Simulation summary

formula & symmetry & case & method & remark & highest zone-center phonon [cm⁻¹] & expt. \\
\hline
aluminum orthophosphate & F$\bar{4}$3m & on the lattice of AlVO4 & HSE06 & without LO-TO splitting & 981 & - \\
AlB$_{2}$N$_{3}$ & P6$_{3}$mc & -0.5% biaxial strain in the (0001) plane & r²SCAN & without LO-TO splitting & 1261 & - \\
zirconium ditelluride & P2$_{1}$/m & - & PET-OMAD-S (machine-learned potential) & without LO-TO splitting & 205 & - \\
WC-type molybdenum phosphide & - & +2.25% shear strain between [11-20] and [1-100] & r²SCAN & without LO-TO splitting & 410 & unstrained MoP (P-6m2): highest zone-centre phonon = 409 cm⁻¹ (single crystal, Raman at room temperature) \\